Simulation summary

- TiP [Fm-3m], started as rocksalt: LDA (VWN) density of states within about 0.4 eV of the Fermi level 0.630 states/eV per atom
- TiO2 [Fd-3m], -0.75% biaxial strain in the (110) plane: Buckingham (force field) volume 25 Å³ per atom [experiment: unstrained TiO2 (P42/mnm): volume 10.41 Å³/atom (diffraction)]
- Ti2MoCu3 [P3m1]: EAM (force field) (remark: doubtful: it relaxed to a cell whose proportions differ from the given one's by over 8%) shear modulus (Hill average) 30.53 GPa, Young's modulus (Hill average) 83.12 GPa, elastic constant C11 132.5 GPa, elastic constant C12 93.77 GPa, elastic constant C13 63.97 GPa, elastic constant C33 192.2 GPa
- cubic V2Ti [Fd-3m]: PET-OMat-S (machine-learned potential) volume 15 Å³ per atom